DFT results

Formula; Space group; Case; measured; Method; Remark; Result
cubic Au₇Pd; Fm-3m, No. 225; -; -; SG4; -; formation energy per atom 0.0 eV atom⁻¹
trigonal Fe₂CaBa₃O₉; P-3m1, No. 164; -; -; HSE06; not the ground state; formation energy per atom -2.1 eV atom⁻¹
CsKBr2; Fm-3m; -; -; r²SCAN; -; "lowest zone-center optical phonon frequency (negative if imaginary) 65.44 cm-1; orientationally averaged electronic relative permittivity εr,∞ 2.786; direction-averaged n(0) 1.669; ne − no 0.000"
tetragonal IrTaCa; P4/nmm, No. 129; -; -; rSCAN; -; near-Fermi-level density of states (DOS, window half-width ≈ 0.2 eV) 0.630 states/eV per atom
tetragonal Al₄Ru₅W; P4/mmm, No. 123; -; -; SevenNet-l3i5 (machine-learned potential); -; bulk modulus K 172 GPa
rhombohedral AlGaTe₃; R32, No. 155; -; -; r²SCAN; -; formation energy per atom -0.3 eV atom⁻¹
trigonal MgRbSbI₆; P312, No. 149; at 4 GPa; -; HSE06; -; calculated band-gap energy 2.8 eV
orthorhombic Ga₂S₂Se; Imm2, No. 44; -; -; PBEsol+D3(BJ); -; calculated band-gap energy 0.5 eV
In2GaAl2As5; I-4m2; on the lattice of In2GaAl2P5; -; optB88-vdW; -; calculated smallest direct gap 1.232 eV
PbSnTe2; R3m; +2.4% uniaxial strain along [1-100]; -; TASK; -; calculated band-gap energy 1.0 eV
trigonal Ta₂SrBa₃S₉; P-3m1, No. 164; -; -; PBEsol; -; atomic volume 26 Å3/atom
rhombohedral TiSiC₂; R3m, No. 160; +1% uniaxial strain along [0001], other dimensions held; -; r²SCAN; -; calculated smallest direct gap 1.619 eV
Ca4Au2BiP; P2/m; -; -; PBEsol; -; lowest zone-center optical phonon frequency (negative if imaginary) 36.01 cm-1
rhombohedral SnAu₅; R32, No. 155; at 20 GPa; SnAu5 (R32) at ambient pressure: volume = 17.88 Å³/atom (diffraction); rev-vdW-DF2; -; atomic volume 17 Å3/atom
cubic PtRhAs; F-43m, No. 216; -; -; vdW-DF2; -; "near-Fermi-level density of states (DOS, window half-width ≈ 0.2 eV) 0.798 states/eV per atom; average vF 2.921 10⁵ m/s"
monoclinic InAgGeTe₂S₂; C2, No. 5; -; -; PBEsol+D3; -; formation energy per atom -0.3 eV atom⁻¹
tetragonal Na₂RbLiS₂; P4mm, No. 99; -; -; WC; -; lowest zone-center optical phonon frequency (negative if imaginary) -111.0 cm-1
tetragonal PbMgC₄N₄S₄; I-4, No. 82; -; -; HSE06; -; calculated band-gap energy 3.0 eV
hexagonal WPdP₂; P6₃/mmc, No. 194; on the lattice of NiWP2; -; r²SCAN; -; near-Fermi-level density of states (DOS, window half-width ≈ 0.2 eV) 0.217 states/eV per atom
rhombohedral Ga₂Zn₂O₅; R3m, No. 160; +1.5% biaxial strain in the (10-10) plane; -; MACE-MPA-0 (machine-learned potential); without LO-TO splitting; highest-frequency Γ mode without LO–TO splitting 627 cm-1
YZnP; P-6m2; -; -; PBEsol; -; bulk modulus K 98 GPa
monoclinic Zn₂PbCs₂Se₃S; Cm, No. 8; -; -; PET-OMat-S (machine-learned potential); -; atomic volume 31 Å3/atom
tetragonal CuAu₂SiTe₄; I-4, No. 82; -; -; PBEsol; -; near-Fermi-level density of states (DOS, window half-width ≈ 0.2 eV) 0.502 states/eV per atom
trigonal VSi₄C₅; P3m1, No. 156; -; -; PET-OMat-S (machine-learned potential); -; lowest zone-center optical phonon frequency (negative if imaginary) 110.1 cm-1